{"formula": "rhombohedral Sc2MnFe3", "sg": "R-3m", "xc": "r2SCAN meta-GGA", "mass density [g/cm^3]": 5.79, "energy relative to competing phases [meV per atom]": 75, "cohesive energy [eV per atom]": 4.30, "DOS at the Fermi level [per eV per atom]": 0.89}
{"formula": "Ni6GaTe2", "sg": "I-4m2", "xc": "r2SCAN meta-GGA", "mass density [g/cm^3]": 8.26, "energy relative to competing phases [meV per atom]": 109, "cohesive energy [eV per atom]": 4.06, "DOS at the Fermi level [per eV per atom]": 0.49}
{"formula": "monoclinic Mg4ZnO5", "sg": "C2/m", "xc": "G0W0 with the Bethe-Salpeter equation (from r2SCAN)", "remark": "estimated for the indirect exciton, with the direct one at 6.41 eV", "calculated optical bandgap at the G0W0/BSE level [eV]": 5.88}
{"formula": "monoclinic RbAuI3", "sg": "C2/m", "xc": "r2SCAN+rVV10", "atomic volume [Å³ per atom]": 40, "experiment": "volume = 40.85 Å³/atom (295 K, diffraction)"}
{"formula": "monoclinic Ba8Br15", "sg": "Pm", "xc": "r2SCAN+rVV10", "mass density [g/cm^3]": 4.83, "cohesive energy [eV per atom]": 4.23}
{"formula": "tetragonal K4HfTe4", "sg": "P42/nmc", "case": "(100) surface", "xc": "r2SCAN+rVV10", "specific surface energy [J m-2]": 0.3}
{"formula": "triclinic PtTe7Se32", "sg": "P1", "case": "(001) surface", "xc": "r2SCAN+rVV10", "remark": "perhaps lowered by a distortion", "specific surface energy [J m-2]": 0.3}
{"formula": "rhombohedral BiScTe3", "sg": "R3m", "xc": "HSE06 hybrid DFT", "calculated band gap [eV]": 1.0}
{"formula": "triclinic La17Sn6VO36", "sg": "P1", "xc": "r2SCAN meta-GGA", "mass density [g/cm^3]": 5.91, "energy relative to competing phases [meV per atom]": 125, "cohesive energy [eV per atom]": 6.30}
{"formula": "CdGaSbTe", "sg": "Pmn21", "xc": "HSE06+D3", "heat of formation [eV per atom]": -0.3}
{"formula": "tetragonal GaSn2Bi", "sg": "I-42d", "xc": "r2SCAN+rVV10", "elongation of the Wulff polyhedron": 1, "particle flatness (Wulff model)": 1.03, "area-weighted mean surface energy from the Wulff construction [J m-2]": 0.591, "formation energy of a 5 nm nanoparticle [eV per atom]": 0.210, "sphericity (Wulff construction)": 0.93}
{"formula": "ZrNi2Si2", "sg": "I4/mmm", "case": "(103) surface", "xc": "r2SCAN meta-GGA", "remark": "on (103), N next to Si and Zr, H to Ni and Zr", "r²SCAN co-adsorption energy of adjacent NH3 fragments [eV]": -1.04}
{"formula": "ScRu2Sn", "sg": "Fm-3m", "xc": "r2SCAN+rVV10", "magnetization M [Bohr magnetons per atom]": 0.0}
{"formula": "tetragonal Y2MgGe2", "sg": "P4/mbm", "case": "(210) surface", "xc": "DFT (PBEsol)", "specific surface energy [J m-2]": 1.4}
{"formula": "Al4C2SeS", "sg": "P3m1", "case": "(01-12) surface", "xc": "r2SCAN meta-GGA", "specific surface energy [J m-2]": 0.9}
{"formula": "HfAl4C4", "sg": "P-3m1", "case": "interstitial Be", "xc": "r2SCAN meta-GGA", "binding energy of an extra beryllium atom to the host lattice [eV]": 0.87, "lattice volume expansion due to a single beryllium interstitial [Å^3]": 3.0, "change in total magnetization of the cell upon insertion of one Be atom [μB]": 0.00}
{"formula": "tetragonal HgCdTe2", "sg": "P-4m2", "case": "neutral tellurium vacancy (V_Te)", "xc": "r2SCAN+rVV10", "vacancy-induced change in total magnetic moment [μB]": 0.00}
{"formula": "monoclinic Li3PaSe4", "sg": "P2/c", "xc": "an optimally tuned hybrid with spin-orbit coupling", "calculated band gap [eV]": 2.6}
{"formula": "monoclinic Rb2TeO3 (rubidium tellurite)", "sg": "C2/m", "xc": "r2SCAN meta-GGA", "r2SCAN electronic dielectric constant": 2.61}
{"formula": "perovskite barium zirconium trisulfide", "xc": "r2SCAN+rVV10", "bulk modulus B0 [GPa]": 79}
{"formula": "PaZr2", "sg": "P6/mmm", "case": "(11-22) surface", "xc": "r2SCAN+rVV10", "remark": "perhaps lowered by a distortion", "specific surface energy [J m-2]": 1.8}
{"formula": "Ag2In2Se3S", "sg": "C2", "case": "Bi on Se's site", "xc": "r2SCAN+rVV10, against HSE06's band edges", "donor level below the CBM [eV]": 0.77, "acceptor level above the VBM [eV]": 1.12, "deepest defect transition level, from the nearer of the VBM and CBM [eV]": 0.40}
{"formula": "antiperovskite Sc3InN", "sg": "Pm-3m", "case": "(100) surface", "xc": "r2SCAN meta-GGA", "remark": "on the Sc2N side of (100), next to Sc", "activation barrier Ea for H2(ads) dissociation calculated with the r2SCAN functional [eV]": 0.28, "r²SCAN co-adsorption energy of adjacent H2 fragments [eV]": -1.65, "transition-state (TS) energy for H2 splitting at the r2SCAN level [eV]": -0.07}
{"formula": "trigonal FeAs2O6", "sg": "P-31m", "xc": "r2SCAN+U", "atomic volume [Å³ per atom]": 10}
{"formula": "NdSI", "sg": "R-3m", "xc": "HSE06 hybrid DFT", "remark": "4f levels left out", "calculated lowest direct bandgap [eV]": 3.59, "calculated band gap in the presence of spin-orbit coupling [eV]": 3.17}
{"formula": "orthorhombic Ba2In5P5", "sg": "Pnma", "xc": "r2SCAN+rVV10", "modulus of rigidity (G) [GPa]": 32, "Young's modulus [GPa]": 81}
{"formula": "c-boron nitride", "xc": "G₀W₀@r2SCAN", "calculated G0W0 band gap [eV]": 6.61, "experiment": "band gap = 6.5 eV (cubic, 300 K)"}
{"formula": "Ba2Ni2Ga", "sg": "R-3m", "xc": "optB86b-vdW", "mass density [g/cm^3]": 5.35, "energy relative to competing phases [meV per atom]": 6, "DOS at the Fermi level [per eV per atom]": 0.96}
{"formula": "cubic LuRh3C", "sg": "Pm-3m", "xc": "r2SCAN meta-GGA", "heat of formation [eV per atom]": -0.6}
{"formula": "triclinic Li2Mg2Ag5", "sg": "P-1", "case": "neutral magnesium vacancy (V_Mg), Mg-rich chemical potentials", "xc": "r2SCAN meta-GGA", "E_form [eV]": 1.1}
{"formula": "Ga2Ti5N3", "sg": "R-3m", "xc": "r2SCAN meta-GGA", "modulus of rigidity (G) [GPa]": 123, "Young's modulus [GPa]": 301}
{"formula": "monoclinic Zn2Si2SbAs3", "sg": "C2", "case": "gap: G0W0, wavelength: 589, thickness: 500", "xc": "r2SCAN with spin-orbit coupling, by independent particles and with the shift to G0W0's gap", "remark": "rough", "optical absorption coefficient at 589 nm including spin-orbit coupling [per μm]": 2.03}